First-principles data

orthorhombic Hg₂K₂Sb₂Te₅Se (No. 31)
functional: r²SCAN
magnetization M: 0.0 μ_B/atom

cubic AlRu₂Si (No. 225)
functional: r²SCAN
magnetization M: 0.0 μ_B/atom

monoclinic TaBeBO₅ (No. 14)
functional: r²SCAN
average volume per atom: 9 Å3/atom

cubic Ga₄Ni₃Ge₄ (No. 215)
functional: r²SCAN
heat of formation: -0.2 eV per atom

PrFeO4 (Cmc21), (150) surface
functional: r²SCAN
remark: perhaps lowered by a distortion
surface energy: 1.3 J m-2

rhombohedral ZnAs₂Cl₂ (No. 166)
functional: rev-vdW-DF2
calculated smallest direct band-gap energy E_g,dir: 1.51 eV

hexagonal ZrRaSe₃(112̄0) surface (No. 194)
functional: r²SCAN+rVV10
surface energy: 0.5 J m-2

cubic FeWTa₂ (No. 225)
functional: r²SCAN
mean absorption cross section per unit volume of a small sphere in water at wavelengths from 400 to 700 nm: 9.7 μm² per μm³

ScNbTe3 (R3m), start: r²SCAN
functional: G0W0@r²SCAN
τ_e at 2 eV (G₀W₀): 4.0 fs
electron inelastic mean free path λ at 2 eV in the G0W0 approximation: 0.8 nm
hot-hole lifetime at 2 eV (G0W0): 6.7 fs
inelastic mean free path (IMFP) of 2 eV holes from G₀W₀: 2.6 nm
electron inelastic mean free path λ at 5 eV in the G0W0 approximation: 1.0 nm

Nd2BiO2 (I4/mmm), neutral Bi vacancy
functional: r²SCAN+rVV10
remark: 4f moments left out
vacancy-induced change in total magnetic moment: 0.00 Bohr magnetons

hexagonal Hf₂N₂Te (No. 194), nonmagnetic calculation
functional: r²SCAN
heat of formation: -1.6 eV per atom

rhombohedral Cs₃SbF₆ (No. 146)
functional: DD-RSH-CAM with spin-orbit coupling
calculated E_gap: 8.4 eV

Na3CuSn2Ge2 (Pmmn), (110) surface
functional: r²SCAN
valence band maximum below the vacuum level: 3.5 eV

LiGaWMo2O8 (Cm)
functional: HSE
average volume per atom: 10 Å3/atom

cubic BeS₂ (No. 205)
functional: HSE
magnetization M: 0.0 μ_B/atom

monoclinic tricalcium divanadate (No. 12)
functional: HSE
calculated E_gap: 5.1 eV
experiment: Ca3V2O8 (R3c): band gap = 3.55 eV (powder, UV-vis diffuse reflectance)

orthorhombic NdAsSe (No. 62)
functional: r²SCAN+rVV10
static relative permittivity: 20

orthorhombic InScTe₃ (No. 36)
functional: r²SCAN+rVV10
magnetization M: 0.0 μ_B/atom

rhombohedral PtFe₂MgO₆ (No. 146), double counting: following, bands: pbesol, kelvin: 600, wavelength: 633
functional: PBEsol+DMFT at 600 K with no U on the anions, paramagnetic, at long wavelengths
long-wavelength refractive index from DMFT: 2.36

cubic ZnHf (No. 221)
functional: r²SCAN
r2SCAN square-wire resistivity ρ (w = 8 nm, T = 300 K): 60.1 micro-ohm cm

hexagonal W₄ScC₅ (No. 194)
functional: r²SCAN
average volume per atom: 11 Å3/atom

hexagonal MoTa₂C₃(101̄0) surface (No. 194)
functional: r²SCAN
work function Φ: 3.8 eV

Cs2KFeF6 (Fm-3m), (111) surface
functional: r²SCAN
valence band maximum below the vacuum level: 4.5 eV

monoclinic SnCu₃Cs₂F₁₂ (No. 14)
functional: r²SCAN
heat of formation: -2.4 eV per atom

tetragonal AlInP₂ (No. 122), temperature: 300, bands: hse06, carriers: electrons, doping: 19
functional: AMSET without the carriers' screening of phonons (r²SCAN's bands fitted to HSE06's, with spin-orbit coupling)
n-type Seebeck coefficient S (10¹⁹ cm⁻³, 300 K, AMSET): -195 μV/K
(S²σ)_max (n-type, T = 300 K, AMSET): 11.8 μW/(cm K²)
AMSET power factor at 300 K and optimal electron doping along the most favourable axis: 18.0 μW/(cm K²)
n-type power factor anisotropy at 300 K (AMSET, best-axis peak over worst-axis value at the same doping): 1.6
ZT at optimal n-type doping (T = 300 K, assumed κ_L): 0.20

tetragonal V₃Mg₄LiO₁₂ (No. 122)
functional: HSE
calculated E_gap: 5.1 eV

TlYTe2 (R-3m), temperature: 600, bands: hse06, carriers: holes, doping: 19
functional: strained cells' levels (r²SCAN, without spin-orbit coupling)
hole deformation potential: 3.4 eV

rhombohedral ZnK₂Sb (No. 160)
functional: r²SCAN, from the optical spectrum
ω_p,intra: 2.13 eV

cubic MoMgCa₂H₆ (No. 225)
functional: r²SCAN
K_0: 79 GPa

orthorhombic NbTi₂N₄(201) surface (No. 65)
functional: GGA-PBEsol
work function Φ: 4.1 eV

HfSn2S4 (C2/m)
functional: HSE
electron Fermi-surface complexity factor calculated with the HSE06 hybrid functional: 5.9
minimum eigenvalue of the electron effective mass tensor at the HSE06 level: 0.21 m₀
largest principal electron effective mass (HSE06): 36.28 m₀
min[E_CB2(k) − E_CB1(k)] for k near the CBM (HSE06): 0.71 eV
assured electron Fermi-surface complexity factor N_v*K* at the HSE06 level: 4.9
assured electron density-of-states effective mass (HSE06): 1.58 m₀

trigonal Y₂CF₂ (No. 164)
functional: HSE
calculated smallest direct band-gap energy E_g,dir: 2.15 eV